DFT results

| formula | space group | system | functional | remark | result | experimental value |
|---|---|---|---|---|---|---|
| Ca2S3Y | P-3m1 | - | HSE06 | - | density of states within about 0.2 eV of the Fermi energy 0.202 states/eV per atom; G_H 49.10 GPa; VRH Young's modulus 120.0 GPa; elastic stiffness constant C11 134.7 GPa; elastic stiffness constant C12 35.37 GPa; elastic stiffness constant C13 45.86 GPa | - |
| Sb4Sc2Zn | P-4m2 | under biaxial strain of -0.8% in the (001) plane | PET-MAD-S 1.6 (machine-learned potential) | - | V/N 24 Å^3/atom | - |
| zincblende indium monoantimonide | - | under biaxial strain of +1.6% in the (110) plane | PBEsol | - | E(ε) − E(0) 3.661 meV per atom; mean biaxial stress (tension positive) 1.302 GPa | - |
| Co4NiPt2Rh | P4/mmm | - | MACE-MPA-0 (machine-learned potential) | - | V/N 13 Å^3/atom | - |
| B2N5Sc2Y | R3m | at 1.5 GPa | SCAN | - | density of states within about 0.2 eV of the Fermi energy 0.443 states/eV per atom | - |
| K4Mg2SnSi | Amm2 | - | PBEsol | without LO-TO splitting | ω_max(Γ) 356 cm-1 | - |
| In3S4SbTe2 | Cm | - | PBEsol | - | V/N 31 Å^3/atom | - |
| MnCo2Al2Ga2 | Fmm2 | - | PBEsol | - | V/N 13 Å^3/atom | - |
| C5H5ClIAs | P2_1/m | - | TASK | doubtful | directionally averaged hole effective mass (harmonic mean) 5.732 m_0 | - |
| Al2Lu3NY3 | Fmm2 | - | PET-MAD-S 1.6 (machine-learned potential) | - | V/N 23 Å^3/atom | - |
| CrMg3N4 | C2/m | - | MACE-MPA-0 (machine-learned potential) | - | ΔE_f -0.7 eV atom⁻¹ | - |
| BaAl2Hf2O8 | P-3 | on the lattice of BaAl2Ti2O8 | PBEsol | - | incompressibility 107 GPa | - |
| C12H12N2Te2 | P-1 | - | HSE06+D3 | - | a-axis length 6.778 Å; b-axis length 7.741 Å; cell parameter along the c axis 7.721 Å; crystallographic density D_x 2.219 g/cm³; average nearest-neighbour interatomic distance 1.216 Å | - |
| In6Se5 | C2/m | - | r²SCAN | - | calculated VBM–CBM gap 0.0 eV | - |
| S3Se2Sn3Te | P3m1 | under biaxial strain of +1.6% in the (0001) plane | r2SCAN+D3(BJ) | - | a-axis length 3.839 Å; cell parameter along the c axis 18.31 Å; crystallographic density D_x 5.242 g/cm³; average nearest-neighbour interatomic distance 2.685 Å; shortest bond length from Te to its first coordination sphere 2.894 Å; d_max from Te to its first coordination shell 2.894 Å | - |
| VPt2Te6 | P-3m1 | - | LDA | - | net magnetic moment μ 0.2 μB/atom | - |
| HfSTe | R-3m | at 8 GPa | r2SCAN+rVV10 | - | density of states within about 0.2 eV of the Fermi energy 0.233 states/eV per atom | - |
| Ag2Ni | P-3m1 | in the Pt2Ni lattice | r²SCAN | - | reflectance R at λ = 589 nm 62.81 %; refractive index at 589 nm 2.311; extinction coefficient κ (λ = 589 nm) 3.728; refractive index at 193 nm 1.181; extinction coefficient κ (λ = 193 nm) 1.436 | - |
| Al2GaP3 | Immm | - | HSE06 | - | calculated VBM–CBM gap 0.0 eV | - |
| germanium(IV) selenide | I-42d | under biaxial strain of +1.6% in the (001) plane | PBEsol | - | directionally averaged hole effective mass (harmonic mean) 0.401 m_0; E(ε) − E(0) 0.130 meV per atom; mean biaxial stress (tension positive) 0.160 GPa | - |
| Fe3Al2Si | P-3m1 | -1% biaxial strain in the (0001) plane | TASK | - | net magnetic moment μ 0.2 μB/atom | - |
| aluminium diboride | P6/mmm | +2% [1-100] uniaxial strain | PET-OMat-S (machine-learned potential) | - | V/N 9 Å^3/atom | - |
| CdSe2Zn | P3m1 | - | optB88-vdW | - | calculated minimum vertical band gap 0.652 eV | CdSe2Zn (alloy, F-43m): band gap 2.1 eV (experimental value quoted from Adachi's 2009 compilation) |
| AlHgInS2Te2 | C2 | - | r²SCAN | - | calculated VBM–CBM gap 1.2 eV | - |